First-principles data

formula; space group; system; functional; result; experiment
L12 GaFe3; -; substitutional In on the Ga site (In_Ga), 1 of 8 replaced; r2SCAN; "cell parameter a 3.664 Å; average of the 12 shortest interatomic distances from the doping site 2.649 Å; atomic volume change ΔΩ/Ω0 1.824 %"; -
Ni3In; P63/mmc; -; PBEsol; "cell parameter a 5.266 Å; c 4.165 Å"; a = 5.32, c = 4.24 Å (Ni3Sn type)
Ag3Pt; -; slab model of the (010) surface, roughly 8 Å in thickness, corresponding to a {110} face of the cubic parent; PBEsol; "cell parameter a 4.918 Å; b lattice parameter 9.407 Å; mean nearest-neighbor separation 2.741 Å; thickness between the outermost atoms 7.064 Å"; -
orthorhombic B5N4P; Imm2; substitutional O on the N site (O_N) (site 2 of 2), 1 of 20 replaced; r2SCAN; "cell parameter a 2.708 Å; b lattice parameter 13.64 Å; c 3.792 Å; average of the 4 shortest interatomic distances from the doping site 1.755 Å; atomic volume change ΔΩ/Ω0 0.728 %"; -
monoclinic aluminum arsenate; P21; substitutional Sb on the As site (Sb_As), 1 of 8 replaced; HSE06; "cell parameter a 5.191 Å; b lattice parameter 8.718 Å; c 5.268 Å; average of the 4 shortest interatomic distances from the doping site 1.844 Å; atomic volume change ΔΩ/Ω0 1.444 %"; -
monoclinic AlIn2ScO6; C2/m; substitutional Lu on the Sc site (Lu_Sc), 1 of 4 replaced; HSE06; "cell parameter a 9.304 Å; b lattice parameter 5.480 Å; c 5.182 Å; average of the 6 shortest interatomic distances from the doping site 2.182 Å; atomic volume change ΔΩ/Ω0 1.614 %"; -
triclinic KSO4; P-1; -; r2SCAN; "cell parameter a 5.089 Å; b lattice parameter 5.533 Å; c 7.043 Å"; a = 5.115 Å (single crystal, single-crystal X-ray diffraction, on the paper's own axes)
Ga5PSb4; Imm2; -; HSE06; "cell parameter a 4.245 Å; b lattice parameter 21.23 Å; c 5.984 Å; density ρ 5.337 g/cm^3; mean nearest-neighbor separation 2.542 Å; minimum atomic pair distance r_min 2.383 Å"; -
monoclinic Pt6Ir2GeSi7; Pm; -; r2SCAN; "cell parameter a 5.504 Å; b lattice parameter 3.615 Å; c 12.06 Å"; -
hexagonal AlSc2; P63/mmc; substitutional Zn on the Al site (Zn_Al), 1 of 12 replaced; r2SCAN; "cell parameter a 4.883 Å; c 6.175 Å; average of the 11 shortest interatomic distances from the doping site 3.081 Å; atomic volume change ΔΩ/Ω0 -0.232 %"; -
silicon monotelluride; -; 2D sheet; r2SCAN; "cell parameter a 3.834 Å; b lattice parameter 4.091 Å; thickness between the outermost atoms 4.427 Å"; -
Co3Ga2Ge; Cmmm; -; PBEsol; "cell parameter a 4.032 Å; b lattice parameter 12.12 Å; c 2.847 Å"; -
orthorhombic CoSeBr; Pmmn; -; r2SCAN+rVV10; "cell parameter a 3.470 Å; b lattice parameter 4.707 Å; c 7.690 Å"; -
monoclinic Sn6AuNi; C2/m; -; r2SCAN; "cell parameter a 13.27 Å; b lattice parameter 9.286 Å; c 9.414 Å; density ρ 7.779 g/cm^3; mean nearest-neighbor separation 2.580 Å; conventional unit cell angle β 134.6 °"; -
cubic Co7Ti4Ge6; Im-3m; substitutional Au on the Co site (Au_Co) (4-fold site), 1 of 14 replaced; r2SCAN; "cell parameter a 7.649 Å; average of the 4 shortest interatomic distances from the doping site 2.517 Å; atomic volume change ΔΩ/Ω0 2.304 %"; -
tetragonal Zr6HfMg; P4/mmm; -; r2SCAN; "cell parameter a 4.508 Å; c 9.009 Å"; -
tetragonal Al3NiPt2; P-4m2; substitutional Hg on the Al site (Hg_Al) (site 1 of 3), 1 of 12 replaced; r2SCAN; "cell parameter a 4.082 Å; c 6.043 Å; average of the 4 shortest interatomic distances from the doping site 2.672 Å; atomic volume change ΔΩ/Ω0 1.940 %"; -
trigonal Sn3TiS8; P3m1; substitutional Sb on the S site (Sb_S) (site 7 of 8), 1 of 24 replaced; r2SCAN+D3(BJ); "cell parameter a 3.611 Å; c 23.93 Å; average of the 3 shortest interatomic distances from the doping site 2.891 Å; atomic volume change ΔΩ/Ω0 1.437 %"; -
TiCo2Ga; Fm-3m; -; PBEsol; cell parameter a 5.753 Å; a = 5.85 Å
trigonal Ag2KRbTe2; P-3m1; substitutional Mn on the Ag site (Mn_Ag), 1 of 8 replaced; r2SCAN; "cell parameter a 4.794 Å; c 10.10 Å; average of the 3 shortest interatomic distances from the doping site 2.728 Å; atomic volume change ΔΩ/Ω0 1.099 %"; -
trigonal Pt2TiSe3Te3; P3m1; substitutional I on the Te site (I_Te) (site 1 of 3), 1 of 12 replaced; r2SCAN+D3(BJ); "cell parameter a 3.854 Å; c 16.59 Å; average of the 3 shortest interatomic distances from the doping site 2.767 Å; atomic volume change ΔΩ/Ω0 0.363 %"; -
bcc vanadium; -; substitutional Sc (Sc_V), 1 of 32 replaced; r2SCAN; "cell parameter a 3.002 Å; average of the 8 shortest interatomic distances from the doping site 2.724 Å; atomic volume change ΔΩ/Ω0 1.964 %"; -
trigonal ordered HgS0.25Se0.75; P3m1; substitutional Sb on the S site (Sb_S), 1 of 4 replaced; r2SCAN; "cell parameter a 4.344 Å; c 14.34 Å; average of the 4 shortest interatomic distances from the doping site 2.710 Å; atomic volume change ΔΩ/Ω0 1.589 %"; -
tetragonal Ni9Pd2Pt; P4/mmm; substitutional Ga on the Pt site (Ga_Pt), 1 of 4 replaced; r2SCAN; "cell parameter a 3.609 Å; c 10.82 Å; average of the 12 shortest interatomic distances from the doping site 2.529 Å; atomic volume change ΔΩ/Ω0 -0.422 %"; -